Computed values

Crystal & Space group & System & Theory & Remark & Result & experiment \\
\hline
ZrTaB2 & P4/mmm & - & r2SCAN & - & calculated bandgap 0.00 eV & - \\
Pt$_{2}$Ge & P6$_{3}$/mmc & at 4.5 GPa & r2SCAN & - & electronic DOS in a window of about ±0.2 eV centered on the Fermi energy 0.452 states/eV per atom & - \\
rutile WO$_{2}$ & - & - & RPBE & - & electronic DOS in a window of about ±0.2 eV centered on the Fermi energy 0.262 states/eV per atom & - \\
HfTiSe$_{4}$ & P$\bar{4}$m2 & at 6 GPa & PBE & doubtful & electronic DOS in a window of about ±0.2 eV centered on the Fermi energy 0.107 states/eV per atom & - \\
KLiNb2O6 & R32 & at 6 GPa & HSE06@PBE & - & calculated E$_{g}$^dir 3.963 eV & - \\
SrCa & Pm$\bar{3}$m & - & r2SCAN & - & E$_{f}$ 0.03 eV atom⁻¹ & - \\
CuSc2Al3O8 & P1 & - & PBE & - & volume 10.9 A^3/atom & - \\
Pb$_{2}$HfSnO$_{6}$ & P4mm & P4mm order with 33% unlike pairs & revTPSS & doubtful: it includes the strain energy of another functional's geometry & configurational energy (I4mm ordering taken as zero) 8.214 meV atom⁻¹ & - \\
Mn4Nb2O9 & P-3c1 & - & PBE+U & - & net magnetic moment μ 0.00 μB per atom & - \\
Bi2InGaO6 & R3 & - & PBE & doubtful: it includes the strain energy of another functional's geometry & E$_{f}$ -1.31 eV atom⁻¹ & - \\
SbNbSe$_{4}$ & P$\bar{6}$m2 & - & r²SCAN+rVV10 & doubtful: it includes the strain energy of another functional's geometry & E$_{f}$ -0.42 eV atom⁻¹ & - \\
TaNbRu6 & P4/mmm & - & PET-MAD-S 1.6 (machine-learned potential) & - & arithmetic mean of the Voigt and Reuss shear moduli 85.98 GPa; polycrystalline Young's modulus (Hill) 230.5 GPa; elastic stiffness c11 290.9 GPa; elastic stiffness c12 215.6 GPa; elastic stiffness c13 216.1 GPa; elastic stiffness c33 290.2 GPa & - \\
ScInN$_{2}$ & R$\bar{3}$m & - & PET-MAD-S 1.6+D3(BJ) (machine-learned potential) & without LO-TO splitting & highest Γ-point phonon frequency 617 cm-1 & - \\
SnGe$_{3}$SSe$_{3}$ & Pm & - & HSE06 & - & calculated bandgap 1.16 eV & - \\
TaW$_{2}$MoP$_{4}$ & Amm2 & - & PET-OMat-S (machine-learned potential) & - & compression modulus 213 GPa & - \\
Sn$_{7}$Si & P3m1 & -1.5% biaxial strain in the (0001) plane & PBEsol & - & volume 32.1 A^3/atom & - \\
Mg$_{3}$Zn$_{3}$SSe$_{5}$ & Cm & +2.25% biaxial strain in the (001) plane & LDA & - & m$_{e}$* 0.13 m0 & - \\
VCo3Si4 & R3 & - & SevenNet-l3i5 (machine-learned potential) & - & elastic stiffness c44 75.34 GPa & - \\
WReSe$_{4}$ & Pm & - & r²SCAN+rVV10 & doubtful: it includes the strain energy of another functional's geometry & E$_{f}$ -0.44 eV atom⁻¹ & - \\
SnWO$_{5}$ & Pmc2$_{1}$ & -1% uniaxial strain along [001] & MACE-MPA-0 (machine-learned potential) & - & ΔE vs. the undeformed cell 0.165 meV atom⁻¹; longitudinal stress in uniaxial tension (+) or compression (−) -0.303 GPa & - \\
SnSSe & Cm & -2% uniaxial strain along [010] & HSE06@PBE & - & calculated bandgap 1.13 eV & SnSSe (alloy, P-3m1): band gap = 1.59 eV (nanostructure, diffuse reflectance) \\
NiSnO$_{3}$ & R$\bar{3}$ & - & r²SCAN0 & - & net magnetic moment μ 0.00 μB per atom & - \\
Nb$_{3}$Sb & Pm$\bar{3}$n & +2% biaxial strain in the (111) plane, other dimensions held & optB88-vdW & - & calculated bandgap 0.00 eV & unstrained Nb3Sb (Pm-3n): band gap = 0 eV (a metal, no gap) \\
GeBi$_{2}$Te$_{4}$ & - & two-dimensional (2D) nanosheet, +2% biaxial strain in its plane & vdW-DF-cx & - & ΔE vs. the undeformed cell 6.535 meV atom⁻¹; mean in-plane stress (σ$_{xx}$ + σ$_{yy}$)/2 (negative in compression) 2.129 N/m & - \\
GeBiSbTe4 & - & sheet & PBE & - & calculated E$_{g}$^dir 0.576 eV & - \\
AlB2-type ZrB2 & P6/mmm & - & r2SCAN & - & electronic DOS in a window of about ±0.2 eV centered on the Fermi energy 0.095 states/eV per atom & - \\
VPtNi & Imm2 & - & PBE & - & E$_{f}$ -0.44 eV atom⁻¹ & - \\
CrTaC$_{2}$ & R$\bar{3}$m & spins alternating (11-20) planes & PBE & - & electronic DOS in a window of about ±0.4 eV centered on the Fermi energy 0.275 states/eV per atom; largest local spin magnetic moment μ$_{spin}$ 2.281 Bohr magnetons; total energy with respect to the ferromagnetically initialized calculation -24.99 meV per Cr atom & - \\
YInGa$_{2}$O$_{6}$ & R3 & - & r2SCAN & - & hole eff. mass (directional harmonic avg.) 1.884 m0 & - \\
WSe$_{2}$ & - & two-dimensional (2D) nanosheet, +1% biaxial strain in its plane & r²SCAN+rVV10 & - & conduction band minimum below the vacuum level 3.83 eV & - \\
YGdO$_{3}$ & P3m1 & -2% uniaxial strain along [1-100] & PBEsol & - & length of lattice vector a 3.630 Å; lattice constant c 5.836 Å; crystallographic density D$_{x}$ 7.216 g/cm3; nearest-neighbor distance averaged over all atoms 2.257 Å; shortest Gd–neighbor distance in the first coordination shell 2.213 Å; maximum distance from Gd to its first-shell neighbors 2.595 Å & - \\
Pt$_{2}$Ni$_{2}$SiGe$_{3}$ & Pm & - & LDA & - & electronic DOS in a window of about ±0.2 eV centered on the Fermi energy 0.318 states/eV per atom & - \\